{"formula": "PtGaGe", "sg": "F-43m", "xc": "DFT (r2SCAN)", "density [g/cm³]": 10.55, "mean distance to the nearest neighbour [Å]": 2.584, "lattice constant a [Å]": 5.967, "mean distance from the Pt site to its 8 nearest neighbours [Å]": 2.584}
{"formula": "BaSb2Al2O7", "sg": "R32", "case": "-1.2% uniaxial strain parallel to [11-20]", "xc": "DFT (PBEsol)", "calculated band gap [eV]": 3.27}
{"formula": "LaLuS2F2", "sg": "C2/m", "xc": "PET-MAD-S 1.6 (machine-learned potential)", "energy of formation [eV/atom]": -3.29}
{"formula": "BaCuGa", "sg": "P-6m2", "case": "in the unit cell of BaPdGa", "xc": "DFT (PBEsol)", "lowest optical phonon at the zone centre (negative if imaginary) [cm⁻¹]": 88.74, "resistivity from phonons at 300 K (in the basal plane) [μΩ cm]": 55.02, "resistivity from phonons at 300 K (along c) [μΩ cm]": 72.44, "electron-phonon coupling constant λ": 0.879, "electrons' mean free path at 300 K [nm]": 3.147}
{"formula": "PdPt5Ag2", "sg": "Immm", "case": "-0.8% uniaxial strain parallel to [001]", "xc": "PET-OMat-S (machine-learned potential)", "energy relative to the unstrained cell [meV/atom]": 0.321, "uniaxial stress, positive in tension [GPa]": -0.802}
{"formula": "Al3W2V", "sg": "P4/mmm", "xc": "DFT (r2SCAN)", "volume [Å³/atom]": 14.9}
{"formula": "Zn3S2Te", "sg": "I-4m2", "xc": "PET-OMat-S (machine-learned potential)", "shear modulus (Hill average) [GPa]": 26.62, "Young's modulus (Hill average) [GPa]": 69.07, "elastic constant C11 [GPa]": 104.7, "elastic constant C12 [GPa]": 22.31, "elastic constant C13 [GPa]": 44.67, "elastic constant C33 [GPa]": 78.46}
{"formula": "Ti3Fe", "sg": "Immm", "xc": "optB88-vdW", "volume [Å³/atom]": 14.7}
{"formula": "In7PAs6", "sg": "R3m", "case": "-1% uniaxial strain parallel to [11-20]", "xc": "SevenNet-0+D3(BJ) (machine-learned potential)", "remark": "without LO-TO splitting", "top optical phonon [cm-1]": 314}
{"formula": "PbHg4Te5", "sg": "Imm2", "xc": "MACE-MPA-0 (machine-learned potential)", "remark": "without LO-TO splitting", "top optical phonon [cm-1]": 122}
{"formula": "BaMgSO", "sg": "Cmcm", "xc": "DD-RSH-CAM", "calculated band gap [eV]": 4.28}
{"formula": "Sb2O2Se", "sg": "I4/mmm", "xc": "DFT (PBEsol)", "energy of formation [eV/atom]": -0.97}
{"formula": "Co7Cu", "sg": "Fm-3m", "xc": "DFT (PBEsol)", "lowest optical phonon at the zone centre (negative if imaginary) [cm⁻¹]": 122.7}
{"formula": "NaCaAs", "sg": "F-43m", "xc": "DFT (LDA)", "calculated smallest direct gap [eV]": 1.848}
{"formula": "K2NiF4-type Ca2SiO4", "case": "[001], [100] shear strain component = +4.5%", "xc": "rev-vdW-DF2", "calculated band gap [eV]": 4.33}
{"formula": "RbTlBa2Br6", "sg": "R3", "xc": "PET-OMat-S (machine-learned potential)", "elastic constant C44 [GPa]": 5.47, "Poisson's ratio (Hill average)": 0.363, "longitudinal speed of sound in a polycrystal [km/s]": 2.268, "transverse speed of sound in a polycrystal [km/s]": 1.051, "elastic Debye temperature [K]": 98.55}
{"formula": "ordered MgSe0.5Te0.5", "sg": "R-3m", "xc": "LAK", "calculated band gap [eV]": 1.05}
{"formula": "Hf2ZrPt3Ni3Zn3", "sg": "Imm2", "xc": "r2SCAN+rVV10", "remark": "doubtful: the cell and its end members may not have kept one structure", "energy of mixing from HfPtNiZn and ZrPtNiZn in the F-43m structure [meV/atom]": 0.126}
{"formula": "Lu2IrNi3", "sg": "R-3m", "xc": "vdW-DF-cx", "calculated band gap [eV]": 0.00}
{"formula": "LaCoIn5", "sg": "P4/mmm", "xc": "r2SCAN+rVV10", "density of states within about 0.2 eV of the Fermi level [states/eV per atom]": 0.367}
{"formula": "In3Al2P3As2", "sg": "R3m", "xc": "PET-OMat-S (machine-learned potential)", "energy of formation [eV/atom]": -0.33}
{"formula": "Zr2Se", "sg": "P-3m1", "case": "on the lattice of Zr2S", "xc": "DFT (LDA)", "remark": "without LO-TO splitting", "top optical phonon [cm-1]": 291}
{"formula": "SiC", "sg": "Cm", "case": "at 3 GPa", "xc": "DFT (r2SCAN)", "volume [Å³/atom]": 10.4, "lab value": "SiC (27-layer polytype, R3m) at ambient pressure: volume 10.34 Å³/atom (diffraction)"}
{"formula": "Ni4LiCu", "sg": "P2/m", "xc": "hybrid DFT (HSE06)", "density of states within about 0.4 eV of the Fermi level [states/eV per atom]": 0.302, "spin polarisation near the Fermi level [%]": -28.11, "largest spin moment on one atom [μB]": 0.888}